With DFT (PBEsol), we obtain for InSnF6 [R-3] a theoretical band gap Eg of 0.00 eV.
Calculations on half-Heusler MgNiBi with r2SCAN+rVV10 yield an atomic volume of 19.6 A^3/atom.
With r2SCAN meta-GGA, we obtain for triclinic HoS2 [P-1, No. 2] a theoretical density of 5.50 g/cm3 and an E_hull (compound itself excluded from the hull) of 14 meV per atom.
Calculations on HgTe3 [Im-3m] with r2SCAN+rVV10 yield a G of 19 GPa and a Young's modulus of elasticity of 52 GPa.
Calculations on LiCaGa2 [Cmcm] with r2SCAN+rVV10, for the best-conducting or the mean polarisation yield a lowest plasmon energy (best-conducting or mean polarization) of 12.46 eV.
With r2SCAN meta-GGA, we obtain for BaAgCrTeO6 [F-43m] a magnetization M of 0.00 μB per atom.
Calculations on triclinic KNa2P9 [P1, No. 1] with HSE06 hybrid DFT yield a theoretical min. direct gap of 2.39 eV, a theoretical density of 1.91 g/cm3 and an E_hull (compound itself excluded from the hull) of 20 meV per atom.
Calculations on orthorhombic ordered K0.5Na0.5AlBiSb3 [Pmn21, No. 31] (temperature: 300) with derived from AMSET without the carriers' screening of phonons (r2SCAN's bands fitted to HSE06's, with spin-orbit coupling), and from the phonons' Boltzmann equation (r2SCAN+rVV10) yield an n-type zT_max at 600 K with κ_lat extrapolated from 300 K of 1.71.
Calculations on trigonal GdAlTeO6 [P-31c, No. 163] with r2SCAN meta-GGA yield an atomic volume of 12.1 A^3/atom.
With r2SCAN+rVV10, we obtain for orthorhombic MgInAlS4 [Imma, No. 74] a theoretical density of 3.45 g/cm3, an E_hull (compound itself excluded from the hull) of 24 meV per atom and an E_coh of 4.14 eV per atom.
Calculations on a (001) slab of triclinic (C2H6)(CH4)(HCl)2(PBrF2) [P1, No. 1] with r2SCAN+rVV10 (remark: perhaps lowered by a distortion) yield a surface energy γ of 0.07 J m⁻².
With r2SCAN meta-GGA, we obtain for AgAl4 [R-3m] a G of 43 GPa and a Young's modulus of elasticity of 112 GPa.
With Boltzmann equation in r2SCAN, we obtain for monoclinic KMoF4 [P21/c, No. 14] (temperature: 300) an average frequency-normalised phonon broadening at 300 K at the r2SCAN level of 4.7 % and a r2SCAN coherence fraction κC/(κP + κC) at 300 K of 41 %.
With r2SCAN meta-GGA, we obtain for TiTaCNBr2 [Pmm2] a theoretical density of 5.72 g/cm3, an E_hull (compound itself excluded from the hull) of 173 meV per atom, an E_coh of 5.68 eV per atom and a total DOS at the Fermi energy of 0.01 per eV per atom.
With r2SCAN meta-GGA, we obtain for a (100) slab of tetragonal Hf2Ni2Sn [P42/mnm, No. 136] (NM calculation) a surface energy γ of 2.04 J m⁻².
With r2SCAN+rVV10, we obtain for orthorhombic Cs7NbBi2Sb2 [Pmn21, No. 31] a G of 4 GPa and a Young's modulus of elasticity of 12 GPa.
Calculations on orthorhombic Cs2LiVO4 [Cmc21, No. 36] with G0W0 with spin-orbit coupling yield a theoretical band gap Eg of 6.78 eV. When it is measured, the band gap is 3.7 eV (orthorhombic Cmc21, powder, UV-vis-NIR diffuse reflectance).
Calculations on trigonal GeSb2Te4 (temperature: 600, bands: hse06, doping: 19) with Boltzmann transport with scattering in proportion to the density of states (r2SCAN's bands fitted to HSE06's, with spin-orbit coupling) yield an n-type Seebeck coefficient S (10¹⁹ cm⁻³, 600 K, DOS-proportional scattering) of -109 μV/K and a Seebeck coefficient at 600 K and a hole concentration of 10¹⁹ cm⁻³ (scattering rate proportional to the DOS) of 91 μV/K.
With HSE06+D3, we obtain for hexagonal Tl2S [P63/mmc, No. 194] an atomic volume of 29.2 A^3/atom. Measurements on Tl2S (R3) find a volume of 28.91 Å³/atom (diffraction).
With r2SCAN meta-GGA, we obtain for BaS2O6F2 [P-3m1] an atomic volume of 16.6 A^3/atom.
Calculations on Sc4Ru3Al [Im-3m] with r2SCAN, with independent particles yield an imaginary refractive index k of the film at 365 nm of 2.83 and a real part of the film's complex refractive index at 365 nm of 3.03.
Calculations on the (10-14) surface of Zr3B4N [R-3m] with r2SCAN meta-GGA yield a workfunction of 3.64 eV.
With HSE06 hybrid DFT, we obtain for tetragonal LiZnAlSb2 [P-4m2, No. 115] a magnetization M of 0.00 μB per atom.
With r2SCAN meta-GGA, we obtain for a (11-23) slab of rhombohedral Ti3N [R-3c, No. 167] a workfunction of 4.04 eV.